Computed values

Within LDA, Sr₂HfZrO₆ [P4/mmm] is found to have a conduction-band effective mass of 0.47 m_e. Within rev-vdW-DF2, HgZnTe₂ [R3m] (+3% (0001) biaxial strain, out-of-plane dimension fixed) (remark: without LO-TO splitting) is found to have a highest optical phonon frequency at Γ of 163 cm^-1. Within SevenNet-l3i5 (machine-learned potential), Cu₆AlGe [Pmm2] (+2% (100) biaxial strain, out-of-plane dimension fixed) is found to have an elastic strain energy of 8.433 meV/atom and an average of the two in-plane principal stresses (tension taken as positive) of 5.078 GPa. Al [Fm-3m] (started as fcc) was studied in EAM (force field), where its bulk modulus equals 75 GPa. In the lab, it shows a bulk modulus of 70 GPa. Within MACE-MPA-0 (machine-learned potential), Ba₃ZrHf₂O₉ [P4/mmm] is found to have a formation energy of -3.48 eV/atom. A sheet of SnCdSe₂ (uniaxial Δa/a0 = +3% at fixed transverse dimensions, with a the shortest lattice vector) was studied in PBEsol, where its hole effective mass mh* harmonically averaged over directions equals 0.662 m_e, its elastic strain energy equals 3.532 meV/atom and its 2D uniaxial stress σ (positive in tension) equals 0.721 N/m. InGaSSe [P-6m2] was studied in GW (G₀W₀@PBE), where its calculated lowest direct bandgap equals 1.400 eV. MnRhCoSn [F-43m] (at 15 GPa) was studied in PBEsol, where its net magnetization equals 1.25 μ_B/atom. As measured, MnRhCoSn (F-43m) at ambient pressure has a saturation moment per atom of 1.208 μB (5 K, SQUID magnetometry). ScPb₂TaO₆ [Pmm2] was studied in SevenNet-0 (machine-learned potential), where its formation energy equals -2.40 eV/atom. 2H-CaGe₂ was studied in PBEsol, where its volume per atom equals 23.0 Å³ per atom. AuPd₄In₃ [P-6m2] (pressure: 5 GPa) was studied in PBEsol, where its density of states within about 0.2 eV of the Fermi energy equals 0.651 states/eV per atom. Within revPBE+D3(BJ), orthorhombic SrSnO₃ [Pnma] ([010] axis strained uniaxially by +1%) is found to have a conduction-band effective mass of 0.40 m_e.